[HSE] HfN3Zr2 in No. 187: formation energy from the elements = -1.8 eV atom⁻¹
[LAK] CuPd3Sn2 in No. 123: formation energy from the elements = -0.2 eV atom⁻¹
[HSE] In5AlN4As2 in P3m1: formation energy from the elements = 0.1 eV atom⁻¹
[LDA] HfK2O6W in No. 225: formation energy from the elements = -2.9 eV atom⁻¹
[HSE] Hf2TeSe4S2 in C2 (remark: doubtful: it includes the strain energy of another functional's geometry): formation energy from the elements = -1.0 eV atom⁻¹
[LAK] B2Ti in No. 141: formation energy from the elements = -1.1 eV atom⁻¹; vs lab value: B2Ti (P6/mmm): formation enthalpy = -77.4 kcal/mol (298 K, oxygen bomb calorimetry)
[r²SCAN] Cd2CsMg2P3 in No. 99: formation energy from the elements = -0.6 eV atom⁻¹
[HSE] MgRh3In2 in P-3m1 (remark: doubtful: it includes the strain energy of another functional's geometry): formation energy from the elements = -0.8 eV atom⁻¹
[optPBE-vdW] ZnHg5Se4Te2 in P3m1: formation energy from the elements = -0.1 eV atom⁻¹
[N12] GeN2SiTa4 in No. 187: formation energy from the elements = -0.6 eV atom⁻¹
[HSE] La6SSb2Se3 in No. 5: formation energy from the elements = -2.0 eV atom⁻¹
[GGA-PBEsol] ScPdPtSn in F-43m: formation energy from the elements = -0.9 eV atom⁻¹
[r²SCAN] Sr2BiBr2 in I4/mmm: formation energy from the elements = -1.6 eV atom⁻¹
[r²SCAN+D3(BJ)] Br2FrK in No. 166: formation energy from the elements = -2.1 eV atom⁻¹
[SCAN] BrCs3I2 in No. 164 (remark: doubtful: it includes the strain energy of another functional's geometry): formation energy from the elements = -2.0 eV atom⁻¹
[GGA-PBEsol] AuBiCaSr in No. 216: formation energy from the elements = -0.8 eV atom⁻¹
[HSE] AsAu2PSr4 in No. 10: formation energy from the elements = -1.0 eV atom⁻¹
[r²SCAN+SOC] Nb3Ta4 in No. 139: formation energy from the elements = 0.0 eV atom⁻¹
[r²SCAN] IrAl in P3m1: formation energy from the elements = -0.4 eV atom⁻¹; vs lab value: IrAl (Pm-3m): formation enthalpy = -185 kJ/mol, or -0.961 eV per atom (give or take 0.018, by direct synthesis calorimetry)
[vdW-DF-cx] AuI7PbSn in No. 1 (remark: doubtful: it includes the strain energy of another functional's geometry): formation energy from the elements = -0.7 eV atom⁻¹
[r²SCAN] GeSi3Ta4 in No. 12: formation energy from the elements = -0.2 eV atom⁻¹
[vdW-DF2] half-Heusler HfIrSb: formation energy from the elements = -0.8 eV atom⁻¹
[PBEsol+SOC] NaLi2Ac3Sb3H3 in R3 (remark: doubtful: it includes the strain energy of another functional's geometry): formation energy from the elements = -0.8 eV atom⁻¹
[GGA-PBEsol] SrLa2Ag in P4mm: formation energy from the elements = -0.1 eV atom⁻¹
[GGA-PBEsol] Ba5Mg in No. 123: formation energy from the elements = 0.0 eV atom⁻¹
[AM05] FeNiTi4 in No. 123: formation energy from the elements = -0.3 eV atom⁻¹
[HSE] N4TiY3 in No. 6: formation energy from the elements = -1.6 eV atom⁻¹
[AM05] AsIr2LaSi in No. 107: formation energy from the elements = -0.9 eV atom⁻¹
[r²SCAN] Al2NiY in No. 63: formation energy from the elements = -0.7 eV atom⁻¹
[optB88-vdW] Al3Ga2InN6 in No. 156: formation energy from the elements = -1.0 eV atom⁻¹
[LDA] Cu2Rh in No. 227 (remark: doubtful: it includes the strain energy of another functional's geometry): formation energy from the elements = 0.2 eV atom⁻¹
[HSE] Cd3SSe2TeZn in No. 8: formation energy from the elements = -0.7 eV atom⁻¹